Computed values

Task: estimate the PBEsol result for LuSeH (P-6m2).
Answer: compression modulus 95 GPa

Q: What does r²SCAN give for LiMgLa2Rh2Si4 (#21)?
A: The compression modulus is 105 GPa.

Q: What does PBEsol give for SrIn2N2 (#194)?
A: The compression modulus is 98 GPa.

Task: estimate the PBEsol result for ZrNb3CN3 (P3m1).
Answer: compression modulus 312 GPa

Task: estimate the PET-OMat-S (machine-learned potential) result for Hf2Zr2TaNb3Sn4 (C2).
Answer: compression modulus 125 GPa

Q: What does PBEsol give for V5Mo4Rh (#123)?
A: The compression modulus is 244 GPa.

Q: What does PET-OMat-S+D3(BJ) (machine-learned potential) give for Sn2PtS4Se2 (#8) (remark: doubtful: it relaxed to a cell whose proportions differ from the given one's by over 8%)?
A: The compression modulus is 44 GPa.

Task: estimate the rVV10 result for PbZnTe2 (R3m).
Answer: compression modulus 24 GPa

Q: What does PET-OMat-S (machine-learned potential) give for HfPdNi (#107)?
A: The compression modulus is 154 GPa.

Task: estimate the PBEsol result for ordered ZrRhIn0.25Ga0.75 (#44).
Answer: compression modulus 154 GPa

Q: What does MACE-MPA-0 (machine-learned potential) give for Co2Pt2NiAl (C2/m)?
A: The compression modulus is 209 GPa.

Q: What does PET-OMat-S (machine-learned potential) give for Co4Ni3Pt3 (#65)?
A: The compression modulus is 179 GPa.

Task: estimate the MACE-MPA-0 (machine-learned potential) result for YBiSe (P4/nmm).
Answer: compression modulus 64 GPa

Q: What does MACE-MPA-0 (machine-learned potential) give for CaScCuSe3 (P21/m)?
A: The compression modulus is 50 GPa.

Q: What does rVV10 give for In3GaSe3S (Pmc21)?
A: The compression modulus is 28 GPa.

Q: What does MACE-MPA-0 (machine-learned potential) give for USiO4 (#88)?
A: The compression modulus is 201 GPa.
In experiments on USiO4 (I41/amd), the bulk modulus is 186 GPa (at room temperature, by x-ray diffraction under pressure, on a powder).

Task: estimate the PBEsol result for WPt12Cu3 (#123).
Answer: compression modulus 269 GPa

Task: estimate the HSE06 result for ordered Zr0.5Ti0.5GeO4 (#82).
Answer: compression modulus 225 GPa

Task: estimate the PET-MAD-S 1.6 (machine-learned potential) result for ScRu2Ge2 (#139).
Answer: compression modulus 150 GPa

Q: What does PBEsol give for Nb3Cu2 (#139)?
A: The compression modulus is 175 GPa.

Task: estimate the PBEsol result for Mn2Fe2PdNi5 (#47).
Answer: compression modulus 157 GPa

Q: What does PBEsol give for KInS (#63)?
A: The compression modulus is 24 GPa.

Task: estimate the SevenNet-l3i5 (machine-learned potential) result for Li3AlCu12 (#229).
Answer: compression modulus 105 GPa

Q: What does PBEsol give for Ba2Cu6P3 (#189)?
A: The compression modulus is 48 GPa.